Simulation summary

| Formula | Symmetry | System | Theory | Volume [A^3/atom] | experimental value |
|---|---|---|---|---|---|
| yttrium aluminum nitride (YAl₃N₄) | Cm | - | r2SCAN meta-GGA | 12 | - |
| calcium iridium oxide (CaIr₂O₅) | P2₁/m | - | r2SCAN meta-GGA | 11 | - |
| zirconium fluoride (ZrF₄) | P2₁/c | without spin polarization | r2SCAN+U+rVV10 | 12 | ZrF4 (P42/m): volume = 12.04 Å³/atom (293 K, diffraction) |
| copper tin oxide (Cu₄SnO₄) | P4₂/nmc | - | r2SCAN+rVV10 | 18 | - |
| Si₃O₄ | C222 | - | r2SCAN meta-GGA | 13 | - |
| silver gallium iodide (Ag₃GaI₄) | P2₁/m | - | r2SCAN+rVV10 | 33 | - |
| scandium silicide (Sc₇Si₃) | I4/mcm | - | r2SCAN meta-GGA | 21 | - |
| gallium tin oxide (Ga₂SnO₃) | P2/m | - | r2SCAN+rVV10 | 13 | - |
| barium zinc oxide (BaZn₄O₅) | Cmc2₁ | - | r2SCAN meta-GGA | 14 | - |
| barium chromium molybdenum telluride (BaCrMoTe₄) | P1̄ | - | r2SCAN meta-GGA | 31 | - |
| MoB2O6 | P1 | - | r2SCAN meta-GGA | 12 | - |
| Mn4NiSiB2 | I4/mcm | - | r2SCAN meta-GGA | 10 | - |
| Sc₂Si₂N₄Se | Amm2 | - | r2SCAN+rVV10 | 14 | - |
| nickel niobium silicide (Ni₂NbSi) | Pmn2₁ | - | r2SCAN meta-GGA | 13 | - |
| MgCN2 | C2/m | - | r2SCAN+rVV10 | 11 | - |
| Ti2V3P5 | Cmcm | - | r2SCAN+rVV10 | 15 | - |
| Cu3FeGaRh3O9 | P3m1 | - | r2SCAN+U+rVV10 | 11 | - |
| Li5CaF7 | Cmcm | - | r2SCAN meta-GGA | 9 | - |
| Co2Ni3In | P4mm | - | r2SCAN meta-GGA | 12 | - |
| vanadium molybdenum oxide (VMo₂O₅) | P1̄ | - | r2SCAN+U | 12 | - |
| MgGa2GeN4 | Pnma | - | r2SCAN meta-GGA | 12 | - |
| bismuth zinc titanium oxide (Bi₂ZnTiO₆) | P1 | - | r2SCAN+D4 | 15 | - |
| cesium bismuth selenide (CsBiSe₃) | P1̄ | without spin polarization | r2SCAN meta-GGA | 36 | - |
| In5BiSe | P321 | - | r2SCAN+rVV10 | 29 | - |